Y₄Sb₃Se [Cmmm] was studied in r2SCAN, where its net moment equals 0.00 μB/atom. MgZnSnO₄ [P4₁22] was studied in r2SCAN, where its net moment equals 0.00 μB/atom. ScHf₆N [C2/c] was studied in r2SCAN, where its shear modulus equals 72 GPa and its Young's modulus equals 179 GPa. Experiment gives As2O5 (P212121) a formation enthalpy of -924.9 kJ/mol, or -1.369 eV/atom. Within r²SCAN+rVV10, orthorhombic As₂O₅ is found to have an energy of formation of -1.26 eV/atom. CaZr(BO₃)₂ [R-3] was studied in HSE06, where its energy of formation equals -3.05 eV/atom. ordered HgTe₀.₇₅S₀.₂₅ [P-43m] (temperature: 300) was studied in HSE06, where its share of the heat-carrying phonons' scattering that is by four-phonon collisions at 300 K by the Boltzmann equation in HSE06 equals 55.9 % and its free path beyond which half of the heat is carried at 300 K by the Boltzmann equation in HSE06 equals 4.0 nm. Sr₃Bi₂Te₂S₄ [R-3m] was studied in HSE06+D3 (remark: with a line 90% as strong at 204 cm⁻¹), where its frequency of the strongest infrared line in HSE06 equals 188 cm⁻¹. Cr₈O₂₁ [P1] was studied in r²SCAN+U, where its bulk modulus equals 27 GPa. InPS₄ [I-4] was studied in HSE06, where its energy of formation equals -0.46 eV/atom. In the lab, LiPbP3O9 (P-1) shows a volume of 12.63 Å³/atom (diffraction). LiPbP₃O₉ [P-1] was studied in r²SCANh, where its volume equals 12.7 Å³/atom. NdIr₃B₂ [P6/mmm] was studied in PBEsol, where its volume equals 13.5 Å³/atom. Within r2SCAN, MgRuO₄ [P2₁/c] is found to have a shear modulus of 80 GPa and a Young's modulus of 204 GPa. Nd₃NS₃ [Pnma] was studied in r²SCAN+rVV10, where its density equals 5.64 g/cm³ and its energy above competing phases equals -12 meV/atom. Within r²SCAN+U+rVV10, the K₂TiF₆(0001) surface [P-3m1] is found to have a surface energy of 0.30 J/m2. Mg₂Ga₂S₅ [P-3m1] was studied in r²SCAN+rVV10, where its free path beyond which half of the heat is carried at 300 K by the Boltzmann equation in r2SCAN equals 42.7 nm and its share of the heat-carrying phonons' scattering that is by four-phonon collisions at 300 K by the Boltzmann equation in r2SCAN equals 7.0 %. As measured, HgS (F-43m) has a volume of 25.05 Å³/atom (diffraction). zinc blende HgS was studied in r2SCAN, where its volume equals 26.0 Å³/atom. Dy₃CrO₆ [R-3] was studied in r²SCAN+U (remark: 4f moments left out; the magnetic order is undecided), where its largest atomic moment equals 2.52 μB, its magnetisation equals 0.00 T and its lead of parallel spins over the best other order equals 0.0 meV per magnetic atom. Within r²SCANh, Ca₂ZrO₄ [P4₁22] is found to have a net moment of 0.00 μB/atom. Within r2SCAN, Mg₆Cd₃In [P2₁/m] is found to have a density of 4.61 g/cm³, an energy above competing phases of 17 meV/atom, a cohesive energy of 1.68 eV/atom and a states at Fermi level of 0.31 per eV per atom. Within G₀W₀@r²SCAN, before the exciton, Sc₂TiO₅ [Cmcm] is found to have a computed band gap by G0W0, before the exciton of 5.41 eV. Within r²SCAN, from the optical spectrum, Nb₄GeC₂ [Cmcm] is found to have a plasma energy of the free electrons of 3.23 eV. the ThNbSi₃(0001) surface [P6₃/mmc] was studied in r2SCAN, where its surface energy equals 1.62 J/m2. GaCrO₃ [R-3] was studied in r2SCAN, where its bulk modulus equals 235 GPa. TlIn₅S₇ [P2₁/m] was studied in r²SCAN+rVV10, where its net moment equals 0.00 μB/atom. Experimentally, LiCrP2O7 (P21) has a volume of 11.33 Å³/atom (295 K, diffraction). Within r²SCAN+U, LiCrP2O7 [P21] is found to have a volume of 11.4 Å³/atom. ordered Mg₀.₇₅Zn₀.₂₅O [Pm-3m] was studied in r²SCAN+rVV10, where its computed Kane energy of the transition across the least direct gap equals 9.51 eV. Within r2SCAN, Y2Cu2Sn [P4/mbm] is found to have an energy of formation of -0.49 eV/atom. ilmenite-type ZnGeO₃ [R-3] was studied in r²SCAN+rVV10, where its lattice thermal conductivity in its best direction at 300 K by the Boltzmann equation in r2SCAN equals 11.66 W/(m K). Sc₃AsS₂ [Immm] was studied in r2SCAN, where its energy of formation equals -1.95 eV/atom. the rock salt TiN(100) surface [Fm-3m] was studied in r2SCAN, where its surface energy equals 1.52 J/m2. Within HSE06, SrBiBS₄ [C2/m] is found to have a computed least direct gap of 2.55 eV. the TiNb₄Mo₃(001) surface [P4/mmm] was studied in r2SCAN, where its surface energy equals 2.46 J/m2.